alpha-CuAlCl4: theory against experiment

Lattice constant c: expt.: 10.113 Å (single crystal, single-crystal X-ray diffraction); 10.096 Å (single crystal, single-crystal X-ray diffraction) | calculated: PBEsol 9.876 Å; r²SCAN 10.02 Å
Band gap: expt.: 4.3 eV (optical gap, powder, diffuse reflectance edge); 4.39 eV (optical gap, powder, diffuse reflectance) | calculated: TASK 4.33 eV; r²SCAN 3.07 eV; rSCAN 3.09 eV; DD-r2SCANH with spin-orbit coupling 6.36 eV; HSE06 4.49 eV; PBE+D3 2.65 eV; PBE+D3(BJ) 2.61 eV; PBE 2.67 eV; PBEsol0 5.16 eV; PBEsol+D3(BJ) 2.59 eV; r2SCAN+rVV10 3.10 eV; r2SCAN+D4 3.13 eV; optB86b-vdW 2.63 eV; PBEsol 2.60 eV
Lattice constant a: expt.: 5.441 Å (single crystal, single-crystal X-ray diffraction); 5.43 Å (single crystal, single-crystal X-ray diffraction) | calculated: r²SCAN 5.404 Å; PBEsol 5.4 Å